(010)-oriented Bi$_2$Se$_3$ surface (Pnma), 6.2 Å film; LDA; calculated E$_{gap}$: 1.00 eV; vs experimental value: bulk Bi2Se3 (trigonal layered, R-3m): band gap 0.2 eV (optical measurement)
B$_3$P$_2$Sb (I-4m2); GW (G0W0 from PBE); calculated E$_{gap}$: 1.04 eV
Ga$_2$SbAs (P4mm), free-standing 2D crystal, 3 layers; LDA; calculated E$_{gap}$: 0.00 eV; vs experimental value: bulk GaAs0.5Sb0.5 (alloy, F-43m): band gap 0.81 eV
BP (P-6m2), free-standing 2D crystal, 2 layers; HSE06@PBE; calculated E$_{gap}$: 1.13 eV; vs experimental value: bulk BP (F-43m): band gap 2.0 eV (298 K)
FeRu, film with its surfaces parallel to the (110) planes, about 8 Å thick, with Rh for the outermost Ru; GGA-PBE; calculated E$_{gap}$: 0.00 eV
HfPtSSe3 (Cm), sheet, 4 layers; HSEsol; calculated E$_{gap}$: 0.93 eV
Au (I4/mmm), (100) surface, 15.2 Å film; RPBE; calculated E$_{gap}$: 0.00 eV; vs experimental value: bulk Au (Fm-3m): band gap 0 eV (a metal, no gap)
VNbN2 (Cmc21), (110) surface, 11.8 Å film; GGA-PBEsol; calculated E$_{gap}$: 0.00 eV
(100)-oriented Co$_2$Si surface (Pnma), 9.6 Å film; GGA-PBEsol; calculated E$_{gap}$: 0.00 eV; vs experimental value: bulk Co2Si (Pnma): band gap 0 eV (metallic, no gap)
ScLiS$_2$ (P-6m2); HSE03; calculated E$_{gap}$: 1.76 eV
Si$_2$SnGe (P-4m2); GGA-PBE (remark: doubtful: the gap is so narrow that the bands may be crossed or inverted); calculated E$_{gap}$: 0.10 eV
BAlAsSb (P3m1), (11-20) surface, 5.6 Å film; GGA-PBEsol (remark: doubtful: the gap is so narrow that the bands may be crossed or inverted); calculated E$_{gap}$: 0.14 eV